Calculated properties

We ran MACE-MPA-0 (machine-learned potential) on the (010) surface of PdZn5 in Amm2 (8.4 Å film) and found that its surface energy γ is 0.82 J m⁻². We ran SevenNet-l3i5+D3(BJ) (machine-learned potential) on PdSnS4 in P-1 and found that its Hill shear modulus is 12.17 GPa, its Young's modulus E in the Hill approximation is 33.81 GPa and its ν (Hill average) is 0.389. When I substituting for Cl in ThNCl in P4/nmm (1 in 16) is calculated with HSE06, the theoretical max. energy gap near EF is 3.709 eV and the theoretical energy gap between occupied and unoccupied states is 3.709 eV. In experiments on undoped ThNCl (P4/nmm), the band gap is 3.79 eV (UV-vis diffuse reflectance). When a neutral Te vacancy (site 4 of 8) in CdZnTe2 in R3m (48-atom cell) is calculated with PBEsol, the mean radial displacement of the defect's first coordination shell (positive outward) is -0.458 Å and the largest displacement magnitude among host-lattice atoms is 0.722 Å.